C16H20O2 (P-1): theory against experiment

Volume
- measured: 8.65 Å³/atom (100 K, diffraction)
- calculated, r2SCAN+rVV10: 8.18 Å³/atom